Calculated properties

ordered HfTaS2.5Se1.5 (space group P3m1, No. 156), P = 6 GPa by rev-vdW-DF2 -> DOS within ~0.4 eV of EF 0.348 states/eV per atom
IrAu7 (space group Fm-3m, No. 225) by MACE-MPA-0 (machine-learned potential) -> shear modulus (VRH average) 30.15 GPa, polycrystalline Young's modulus (Hill) 84.98 GPa, elastic constant C11 182.0 GPa, elastic constant C12 142.8 GPa, elastic constant C44 40.26 GPa, Poisson's ratio (Voigt–Reuss–Hill average) 0.409
Mg2ZrTaN4 (space group Imma, No. 74), ordering with Imma symmetry, 46% of pairs unlike by HSE06 -> DOS within ~0.4 eV of EF 0.174 states/eV per atom
Ta2ReS4Se2 (space group P3m1, No. 156) by v2-sregTM -> DOS within ~0.2 eV of EF 0.723 states/eV per atom, spin polarization near the Fermi level 11.92 %, maximum site-projected spin moment 0.523 Bohr magnetons
NbW3Se6Te2 (space group P-6m2, No. 187) by PBEsol+DMFT -> theoretical E_gap 0.00 eV
Ba2BiSbO6 (space group Cm) by BLYP (remark: doubtful: it includes the strain energy of another functional's geometry) -> ΔEf -1.93 eV per atom
CeBiTe (space group P4/nmm, No. 129) by PET-OMat-S (machine-learned potential) -> elastic constant C44 23.54 GPa, Poisson's ratio (Voigt–Reuss–Hill average) 0.269, longitudinal sound speed in the polycrystalline material 3.276 km/s, transverse sound velocity vt of the polycrystalline aggregate 1.842 km/s, θD from the mean sound velocity 192.9 K
Li4LuSc3Te8 (space group C2/m, No. 12) by r2SCAN -> cell volume per atom 26.2 Å³/atom
Sc2S3 (space group Fddd, No. 70), P = 0.5 GPa by r²SCAN+D3(BJ) -> theoretical E_gap 1.28 eV [lab value: Sc2S3 (Fddd): optical gap = 2.53 eV (at an unstated temperature, by diffuse reflectance, on a powder)]
α-CF4 (space group C2/c, No. 15) by HSE06+BSE -> exciton binding energy (lowest direct state) 3.407 eV, energy of the first bright exciton 9.573 eV, refractive index n at 589 nm with electron-hole interaction 1.336
TaIrCu4 (space group F-43m, No. 216) by optB88-vdW -> minimum optical phonon frequency ω_min at the Γ point (imaginary modes negative) 100.8 cm⁻¹
Ba5BiPO2 (space group Cm, No. 8) by HSEsol -> theoretical Eg (direct) 1.697 eV, median optical transition energy E_med 3.833 eV
RuCoCuAl (space group P4mm, No. 99) by PBEsol -> ΔEf -0.07 eV per atom
double perovskite Sr2CuWO6, ε_biax = -0.75% in the (100) plane by r2SCAN -> c lattice constant 8.540 Å, ρ 6.960 g/cc, ⟨dNN⟩ 2.066 Å, min. Sr–1NN distance 2.622 Å, longest Sr–X distance (X = first-shell neighbor) 2.717 Å, lattice strain perpendicular to the (100) planes 0.567 % [lab value: unstrained Sr2CuWO6 (I4/m): a = 5.428, c = 8.413 Å (powder XRD)]
CrNi5C2N2 (space group Cm, No. 8), P = 3 GPa by r2SCAN -> cell volume per atom 8.6 Å³/atom
ordered Cs0.5Rb0.5NaCdO2 (space group C2, No. 5), ε_biax = -2.4% in the (001) plane by PBEsol -> theoretical E_gap 1.35 eV
MnCoSi2 (space group P21, No. 4) by PBEsol+DMFT -> highest long-lived on-site d-electron moment in the paramagnetic (PM) phase 0.431 Bohr magnetons, largest instantaneous d-shell moment m_inst 1.858 Bohr magnetons, quasiparticle mass renormalisation 1.478
NbCu8 (space group I4/mmm, No. 139) by PET-OMat-S (machine-learned potential) (remark: without LO-TO splitting) -> highest-frequency Γ mode without LO–TO splitting 229 cm⁻¹
PbTi3O7 (space group P21/m), -3% uniaxial strain along [100], other dimensions held by r2SCAN -> ⟨dNN⟩ 1.905 Å, min. O–1NN distance 1.753 Å, longest O–X distance (X = first-shell neighbor) 2.213 Å
TaRhCoZn (space group F-43m, No. 216) by BLYP -> magnetization M 0.04 Bohr magnetons per atom
NiTlTe (space group C2/m, No. 12) by r²SCAN+rVV10 -> ΔEf -0.12 eV per atom
NdGeSi (space group Cmcm, No. 63) by r2SCAN -> DOS within ~0.2 eV of EF 0.643 states/eV per atom, spin polarization near the Fermi level -3.83 %, maximum site-projected spin moment 3.167 Bohr magnetons
NbNi7 (space group Fm-3m, No. 225) by MACE-MPA-0 (machine-learned potential) -> cell volume per atom 11.8 Å³/atom
Ni5Pd (space group P4/mmm, No. 123), FM by WC -> DOS within ~0.2 eV of EF 1.681 states/eV per atom, spin polarization near the Fermi level -78.03 %, maximum site-projected spin moment 0.697 Bohr magnetons
CuAl3As2S2 (space group P-4m2) by SCAN+rVV10 -> cell volume per atom 20.3 Å³/atom
MnGa2Al6 (space group P-62m, No. 189), +2% uniaxial strain parallel to [0001] by r2SCAN -> lattice constant a 7.087 Å, c lattice constant 3.223 Å, ρ 4.221 g/cc, ⟨dNN⟩ 2.527 Å, min. Ga–1NN distance 2.660 Å, longest Ga–X distance (X = first-shell neighbor) 2.790 Å
Ni2Cu4Al (space group R3m) by HSE03 -> magnetization M 0.17 Bohr magnetons per atom
ordered GeSe0.75Te0.25 (space group Pm, No. 6), +0.8% uniaxial strain parallel to [010] by rev-vdW-DF2 -> CBM effective mass 0.23 m_e
WCo4NiSi9 (space group R3m) by TM -> DOS within ~0.4 eV of EF 0.325 states/eV per atom
RuCoNiSi6 (space group Imm2, No. 44), P = 9 GPa by WC -> DOS within ~0.2 eV of EF 0.315 states/eV per atom
Zr2TiCrN4 (space group Imma, No. 74) by r2SCAN -> ρ 6.583 g/cc, ⟨dNN⟩ 2.168 Å, lattice constant a 6.200 Å, b lattice parameter 6.244 Å, c lattice constant 8.818 Å, average nearest-neighbor distance at the 6-coordinate Zr site 2.263 Å
Zr2SnC MAX phase (space group P63/mmc) by MACE-MPA-0 (machine-learned potential) -> bulk modulus K 157 GPa